Simulation summary

C16H8N2 (space group P-1) by HSE06+D3(BJ) (remark: doubtful: the cell isn't fully relaxed) -> volume 10.3 Å³ per atom [experimental value: volume 10.40 Å³/atom (293 K, diffraction)]
GaCu2Ca (space group R-3m) by PET-OMAD-S (machine-learned potential) -> volume 18.4 Å³ per atom
Pt3NbS3Se5 (space group P3m1), uniaxially strained by +1.5% along [0001] by r2SCAN+D3(BJ) -> volume 21.0 Å³ per atom
MgReS4 (space group Cmmm) by PBEsol -> volume 19.7 Å³ per atom
BiScS3 (space group R3c) by r²SCAN -> volume 24.0 Å³ per atom
Ca7Sb3O2 (space group I4/mmm) by MS-PBEl -> volume 25.3 Å³ per atom
STO (space group Amm2) by AM05 -> volume 11.9 Å³ per atom [experimental value: SrTiO3 (Pm-3m): volume 11.91 Å³/atom (diffraction)]
Al7Hg2Y3 (space group R-3m) by PET-MAD-S 1.6 (machine-learned potential) -> volume 20.1 Å³ per atom
AlKTe2 (space group C2/c) by r²SCAN -> volume 37.3 Å³ per atom
Co2Cr (space group Cm) by MACE-MPA-0 (machine-learned potential) -> volume 10.7 Å³ per atom
Pd6LaSb (space group P4/mmm) by PBEsol -> volume 16.9 Å³ per atom
potassium hexafluoroantimonate(V) (space group Fm-3m), uniaxially strained by +0.5% along [001] by PET-MAD-S 1.6+D3(BJ) (machine-learned potential) -> volume 22.7 Å³ per atom
Ir5Pd (space group Cmmm) by r²SCAN -> volume 14.4 Å³ per atom
Pd4Ag (space group R-3m), +1% uniaxial strain along [11-20] by PBEsol -> volume 14.9 Å³ per atom
CdPb4S2Se3 (space group R3m), at 2 gigapascals by PET-MAD-S 1.6 (machine-learned potential) -> volume 26.1 Å³ per atom
PdZrMg (space group P-62m) by optB88-vdW -> volume 19.0 Å³ per atom